Calculated properties

With r²SCAN, we obtain for Ca6HfS8 (Fm-3m) (remark: with a line 97% as strong at 247 cm⁻¹) a strongest IR peak position of 209 cm-1.

With r²SCAN, we obtain for Sr2AgInP2H2 (P-4m2) (remark: with a line 89% as strong at 773 cm⁻¹) a strongest IR peak position of 864 cm-1.

Calculations on marcasite FeS2 (Pnnm) with r²SCAN yield a strongest IR peak position of 406 cm-1, a maximum IR mode intensity of 504 km/mol per formula unit, a ΣI_IR/V (all modes) of 30.35 km/mol per Å³, an IR intensity ratio I_max/ΣI of 41 % and a frequency of the highest optical mode at q = 0 neglecting LO–TO splitting of 458 cm-1. When FeS2 (Pnnm) is measured, the highest zone-centre phonon is 455 cm⁻¹ (Raman scattering).